{"compound": "N3OTi4", "space_group": "Cmmm, No. 65", "method": "MACE-MPA-0 (machine-learned potential)", "energy of formation [eV per atom]": -2.0}
{"compound": "C5HfNbTa2Zr", "space_group": "Imm2, No. 44", "method": "LAK", "density of states within about 0.2 eV of the Fermi level [states/eV per atom]": 0.287}
{"compound": "Ti2Ir2Zn", "space_group": "P4/mbm", "method": "PBEsol+DMFT", "theoretical band gap [eV]": 0.0}
{"compound": "AlCo2Cu4", "space_group": "C2/m, No. 12", "system": "biaxial ε_∥ = -1%, (001) plane", "method": "PET-OMat-S (machine-learned potential)", "volume [Å³ per atom]": 12}
{"compound": "GaNiPt4", "space_group": "Cmmm, No. 65", "system": "spins antiparallel between neighbouring (110) planes", "method": "DFT (PBEsol)", "net moment [μB per atom]": 0.0}
{"compound": "CrHf6Sn2", "space_group": "P-62m, No. 189", "system": "+3.6% biaxial strain in (10-10), no Poisson relaxation", "method": "DFT (PBEsol)", "theoretical band gap [eV]": 0.0}
{"compound": "BaSnO2", "space_group": "Pmmn", "method": "r²SCAN+rVV10", "theoretical band gap [eV]": 1.5}
{"compound": "C16H6S6", "space_group": "C2/c, No. 15", "system": "pressure: 2 GPa", "method": "HSE06+D3(BJ)", "theoretical smallest direct gap [eV]": 2.257, "hole mass (harmonic mean over directions) [m_e]": 0.999}
{"compound": "hexagonal GaTe", "system": "pressure: 8 GPa", "method": "r²SCAN+D3(BJ)", "lattice constant a [Å]": 3.884, "lattice constant c [Å]": 15.62, "density [g/cm³]": 6.422, "mean distance to the nearest neighbour [Å]": 2.463, "shortest distance from Te to its first shell of neighbours [Å]": 2.584, "longest distance from Te to its first shell of neighbours [Å]": 2.584, "measured": "GaTe (GaS type, P63/mmc) at ambient pressure: a = 4.06, c = 16.96 Å; GaTe (monoclinic, C2/m) at ambient pressure: density = 5.44 g/cm³"}
{"compound": "CS2", "space_group": "P4_2/mnm, No. 136", "system": "pressure: 2 GPa", "method": "rVV10", "remark": "without LO-TO splitting", "top optical phonon [cm⁻¹]": 1479, "measured": "CS2 (Cmce) at ambient pressure: highest zone-centre phonon = 1530 cm⁻¹ (ATR infrared)"}
{"compound": "Ag2Al6IrNi", "space_group": "Amm2, No. 38", "method": "PET-OMat-S (machine-learned potential)", "energy of formation [eV per atom]": -0.3}
{"compound": "orthorhombic-I HfO2", "space_group": "Pbca, No. 61", "system": "-1% [100] uniaxial strain", "method": "DFT (PBEsol)", "energy relative to the unstrained cell [meV/atom]": 1.222, "uniaxial stress, positive in tension [GPa]": -3.319}
{"compound": "AsCuLiRb", "space_group": "P2_1/m, No. 11", "system": "biaxial ε_∥ = +3%, (001) plane", "method": "DFT (PBEsol)", "hole mass (harmonic mean over directions) [m_e]": 0.852, "energy relative to the unstrained cell [meV/atom]": 6.398, "mean in-plane stress, positive in tension [GPa]": 1.340}
{"compound": "BrClO2Rb6", "space_group": "Cmmm, No. 65", "method": "r2SCAN meta-GGA", "shear modulus (Hill average) [GPa]": 8.73, "Young's modulus (Hill average) [GPa]": 22.71, "Poisson's ratio (Hill average)": 0.300, "longitudinal speed of sound in a polycrystal [km/s]": 2.987, "transverse speed of sound in a polycrystal [km/s]": 1.596}
{"compound": "CdHg3Se8Zn4", "space_group": "P3m1, No. 156", "method": "r2SCAN meta-GGA", "density [g/cm³]": 6.436, "mean distance to the nearest neighbour [Å]": 2.524, "lattice constant a [Å]": 4.167, "lattice constant c [Å]": 27.58, "mean distance from the Se site to its 4 nearest neighbours [Å]": 2.567}
{"compound": "Co2Fe9Mo3", "space_group": "Amm2, No. 38", "system": "pressure: 15 GPa", "method": "PET-OMat-S (machine-learned potential)", "volume [Å³ per atom]": 11}
{"compound": "Nb3W5", "space_group": "Im-3m", "system": "-1.2% biaxial strain in the (001) plane", "method": "MS-PBEl", "theoretical band gap [eV]": 0.0}
{"compound": "IrCoAl2", "space_group": "P4/mmm", "system": "on the lattice of IrCoGa2", "method": "r2SCAN meta-GGA", "net moment [μB per atom]": 0.1}
{"compound": "C16H4F6P2Se2", "space_group": "P-1, No. 2", "system": "pressure: 1.5 GPa", "method": "optB88-vdW", "theoretical band gap [eV]": 1.3}
{"compound": "IrRu2Ti3", "space_group": "I4/mmm, No. 139", "system": "biaxial ε_∥ = +1.2%, (001) plane", "method": "r2SCAN meta-GGA", "theoretical band gap [eV]": 0.0}
{"compound": "Al2Co3Fe", "space_group": "P4/mmm, No. 123", "system": "-0.5% [001] uniaxial strain", "method": "MGGAC", "net moment [μB per atom]": 0.9}
{"compound": "Ge3Se2Te", "space_group": "P2/m, No. 10", "method": "PET-OMAD-S (machine-learned potential)", "energy of formation [eV per atom]": -0.2}
{"compound": "CCd3Mn9N2", "space_group": "P-3m1, No. 164", "method": "DFT (PBEsol)", "density of states within about 0.4 eV of the Fermi level [states/eV per atom]": 0.957, "spin polarisation near the Fermi level [%]": -15.48, "largest spin moment on one atom [μB]": 1.886}
{"compound": "Mg3HgTeSe3", "space_group": "Imm2", "method": "PBEsol+D3(BJ)", "remark": "doubtful: it includes the strain energy of another functional's geometry", "energy relative to the R3m order [meV/atom]": 2.343}
{"compound": "F2OPu2S", "space_group": "P-4m2, No. 115", "method": "HSE06 hybrid DFT", "largest spin moment on one atom [μB]": 4.580}
{"compound": "As4BeGe2Zn", "space_group": "I-42m, No. 121", "method": "optPBE-vdW", "volume [Å³ per atom]": 22}
{"compound": "Al2BaO6Pb", "space_group": "R-3, No. 148", "method": "HSE06 hybrid DFT", "mean electron mass [electron masses]": 0.48}
{"compound": "BiCu2In", "space_group": "Pmm2, No. 25", "method": "DFT (PBEsol)", "volume [Å³ per atom]": 19}
{"compound": "Hf3O2Te2Zr", "space_group": "P3m1, No. 156", "method": "MACE-MPA-0 (machine-learned potential)", "lowest optical phonon at the zone centre (negative if imaginary) [cm⁻¹]": 47.42}
{"compound": "AlCuIr", "space_group": "Imma, No. 74", "method": "WC", "density of states within about 0.2 eV of the Fermi level [states/eV per atom]": 0.441}
{"compound": "AlCu5NiRu", "space_group": "Pmm2, No. 25", "system": "pressure: 4 GPa", "method": "MACE-MPA-0 (machine-learned potential)", "volume [Å³ per atom]": 12}
{"compound": "AuCu2Ni3", "space_group": "P6/mmm, No. 191", "method": "r2SCAN meta-GGA", "energy of formation [eV per atom]": 0.3}